{"compound": "Ge3Si3N8", "space_group": "P-6", "system": "+1% biaxial strain in the (0001) plane", "method": "SevenNet-l3i5 (machine-learned potential)", "volume per atom [Å3/atom]": 12}
{"compound": "6H-silicon carbide", "space_group": "P6₃mc", "method": "TPSS", "volume per atom [Å3/atom]": 10, "measured": "volume 10.36 Å³/atom (6-layer polytype, diffraction)"}
{"compound": "GeSi3O8", "space_group": "Cmmm", "system": "-0.8% biaxial strain in the (001) plane", "method": "TPSS", "volume per atom [Å3/atom]": 8}
{"compound": "KNaAgI₃", "space_group": "Pmm2", "method": "PET-MAD-S 1.6 (machine-learned potential)", "volume per atom [Å3/atom]": 39}
{"compound": "ZnSnO3", "space_group": "P2/c", "system": "-3% biaxial strain in the (001) plane", "method": "MACE-MPA-0+D3(BJ) (machine-learned potential)", "volume per atom [Å3/atom]": 11}
{"compound": "Tm3Ni6Tl2", "space_group": "Im-3m", "method": "DFT (PBE)", "volume per atom [Å3/atom]": 17}
{"compound": "Si₅C₃Ge₂", "space_group": "R3m", "method": "DFT (PBEsol)", "volume per atom [Å3/atom]": 14}
{"compound": "InGaAlSb₃", "space_group": "Imm2", "system": "biaxially strained by -1% in the (100) plane", "method": "DFT (PBEsol)", "volume per atom [Å3/atom]": 30}
{"compound": "ZrHfO₄", "space_group": "P4/mmm", "method": "PBE+D3(BJ)-ATM", "volume per atom [Å3/atom]": 11}
{"compound": "LiLaGeP₂", "space_group": "Pmmm", "method": "DFT (PBEsol)", "volume per atom [Å3/atom]": 19}
{"compound": "MgCd2SeTe2", "space_group": "Cm", "system": "+1.5% uniaxial strain along [010]", "method": "DFT (PBE)", "volume per atom [Å3/atom]": 34}
{"compound": "rock-salt CsF", "space_group": "Fm-3m", "system": "+4.5% biaxial strain in the (001) plane", "method": "PET-MAD-S 1.6 (machine-learned potential)", "volume per atom [Å3/atom]": 29, "measured": "unstrained CsF (Fm-3m): volume 27.11 Å³/atom (diffraction)"}